{"formula": "rhombohedral perovskite lanthanum aluminium oxide", "xc": "GGA-PBEsol", "softest optical mode frequency at q = 0 (negative if unstable) [1/cm]": 25.85, "mean high-frequency relative permittivity": 4.755, "measured": "electronic permittivity 4.51 (perovskite, single crystal, FTIR reflectivity with factorized TO-LO fit)"}
{"formula": "Ta2Nb3N5", "sg": "P-6m2", "xc": "GGA-PBEsol", "electronic density of states near the Fermi level (within about 0.2 eV) [states/eV per atom]": 0.080}
{"formula": "HgSiO3", "sg": "C2/m", "case": "6 GPa", "xc": "GGA-PBE", "cell volume per atom [Å^3/atom]": 11.4}
{"formula": "PdNi3", "sg": "Cmmm", "xc": "GGA-PBE", "cell volume per atom [Å^3/atom]": 12.1}
{"formula": "TaNbCo3Cu3", "sg": "P-6m2", "case": "under biaxial strain of +2.4% in the (11-20) plane, other dimensions fixed", "xc": "MACE-MPA-0 (machine-learned potential)", "total energy per atom referenced to zero strain [meV per atom]": 19.27, "average in-plane stress (σxx + σyy)/2 (tensile > 0) [GPa]": 9.516}
{"formula": "Na2AgInP2", "sg": "P-4m2", "xc": "PET-OMAD-S (machine-learned potential)", "GH [GPa]": 18.28, "Young's modulus (Voigt–Reuss–Hill average) [GPa]": 48.00, "elastic stiffness constant C11 [GPa]": 91.27, "elastic stiffness constant C12 [GPa]": 19.79, "elastic stiffness constant C13 [GPa]": 24.15, "elastic stiffness constant C33 [GPa]": 68.74}
{"formula": "gamma-CuI", "sg": "F-43m", "xc": "r²SCAN", "cell volume per atom [Å^3/atom]": 27.3, "measured": "volume 27.74 Å³/atom (diffraction)"}
{"formula": "LuInGa2O6", "sg": "P-3m1", "xc": "SevenNet-0+D3(BJ) (machine-learned potential)", "elastic stiffness constant C44 [GPa]": 87.83, "ν_VRH": 0.324, "isotropic aggregate VP [km/s]": 5.964, "isotropic aggregate VS [km/s]": 3.043, "ΘD (elastic) [K]": 445.2}